Calculated properties

monoclinic InSe, +2.25% shear strain between [010] and [100] | r2SCAN+D3(BJ) | mean distance to the nearest neighbour: 2.678 Å | shortest distance from Se to its first shell of neighbours: 2.678 Å | longest distance from Se to its first shell of neighbours: 2.687 Å
perovskite KZnF3 in Pm-3m, +1.5% biaxial strain in the (001) plane | DD-RSH-CAM | calculated band gap: 10.41 eV
tetragonal PdZr$_{2}$P$_{3}$ in P$\bar{4}$m2, no. 115 | r2SCAN | density: 6.097 g/cm³ | mean distance to the nearest neighbour: 2.620 Å | lattice constant a: 3.601 Å | lattice constant c: 8.020 Å | mean distance from the P site to its first shell of neighbours: 2.693 Å
tetragonal Ga$_{2}$LuGe$_{2}$ in I4/mmm, no. 139, on the lattice of LaGa2Ge2 | HSE06 | density of states within about 0.2 eV of the Fermi level: 0.338 states/eV per atom
triclinic NbS$_{2}$IBr in P$\bar{1}$, no. 2 | HSE06+D3(BJ) (remark: doubtful) | hole mass (harmonic mean over directions): 1.530 m_e
CaCu2SiSe4 in I-42m | HLE16 (remark: doubtful) | mean electron mass: 0.42 m_e
rutile PbO$_{2}$, -1.2% biaxial strain in the (100) plane | PET-OMAD-S (machine-learned potential) | volume: 14.2 Å³/atom; vs expt.: unstrained PbO2 (P42/mnm): volume 13.88 Å³/atom (diffraction)
NaBaLaWO6 in F-43m | r2SCAN | volume: 15.7 Å³/atom
cubic GaNiPdTi in F$\bar{4}$3m, no. 216 | PBEsol | elastic constant C44: 72.23 GPa | Drude plasma energy (mean over directions): 3.776 eV | resistivity times mean free path, ρλ (mean over directions): 10.49 10⁻¹⁶ Ω m² | Poisson's ratio (Hill average): 0.422
La2CdCuSi2 in P-6m2 | PET-OMat-S (machine-learned potential) | bulk modulus: 72 GPa
hexagonal Sn$_{2}$InNi$_{3}$ in P6/mmm, no. 191, +3% biaxial strain in the (0001) plane | HSE06 | density of states within about 0.2 eV of the Fermi level: 0.229 states/eV per atom | energy relative to the unstrained cell: 21.34 meV/atom | mean in-plane stress, positive in tension: 6.359 GPa
rhombohedral Zn$_{3}$CdSe$_{4}$ in R3m, no. 160, +2.4% biaxial strain in the (11-20) plane | HSE06 | lowest optical phonon at the zone centre (negative if imaginary): 36.95 cm⁻¹